GGA-PBE run on ordered ScIn0.5Ga0.5BN3 (C2) (remark: doubtful: it includes the strain energy of another functional's geometry) finished: formation energy = -0.61 eV per atom
PBE+U run on FeTlOF3 (P21) finished: lattice constant a = 5.631 Å, lattice constant b = 5.164 Å, lattice constant c = 6.291 Å, β of the conventional cell = 103.9 °
GLLB-SC run on ordered WS1.25Se0.75 (Cm), ordered, space group Cm, 25% unlike pairs finished: computed smallest direct gap = 1.852 eV
GGA-PBEsol run on Zn4S3O (Cm), +2.4% biaxial strain in the (010) plane finished: electron effective mass = 0.14 electron masses
PBE0@PBE run on GaAlO3 (Cm), under biaxial strain of +3% in the (100) plane, other dimensions fixed finished: computed band gap = 5.21 eV; vs experimental value: GaAlO3 (alloy, R-3c): band gap = 6.45 eV (film, XPS energy-loss onset)
LDA run on ordered Zr0.5Ti0.5VO4 (C222), under uniaxial strain of -1.5% in the [100] direction finished: computed band gap = 0.00 eV
GGA-PBE run on CuGaSSe (Cc), biaxially strained by +1.2% in the (100) plane (remark: doubtful: the gap is so narrow that the bands may be inverted) finished: electron effective mass = 0.07 electron masses
GGA-PBEsol run on TaTi3Si4 (Pmmm) finished: volume = 14.5 Å³ per atom
LDA run on HfMoS5 (I4mm) finished: density of states within about 0.2 eV of the Fermi level = 0.565 states/eV per atom
GGA-PBEsol run on Fe2Pd (I4/mmm), at the lattice parameters of Fe2Ni finished: density of states within about 0.2 eV of the Fermi level = 1.246 states/eV per atom, mean Fermi velocity = 3.230 10⁵ m/s
PET-OMAD-S (machine-learned potential) run on TiO2 (titanium(IV) oxide) (Pnma) finished: volume = 16.5 Å³ per atom; vs experimental value: TiO2 (P42/mnm): volume = 10.41 Å³/atom (diffraction)
r²SCAN run on La2Cu2Ag (P4/mbm) (remark: doubtful) finished: density of states within about 0.2 eV of the Fermi level = 0.632 states/eV per atom
WC run on TiW (Cmmm), -3% biaxial strain in the (001) plane finished: density of states within about 0.2 eV of the Fermi level = 1.415 states/eV per atom, mean Fermi velocity = 4.047 10⁵ m/s
GGA-PBE run on Li2BaGa2 (I4/mmm) finished: density of states within about 0.2 eV of the Fermi level = 0.391 states/eV per atom
rev-vdW-DF2 run on B2Se3 (diboron triselenide) (R-3c) finished: electron effective mass = 0.30 electron masses
HSE06@PBE run on Cs4Au6S5 (P31m) finished: computed band gap = 3.12 eV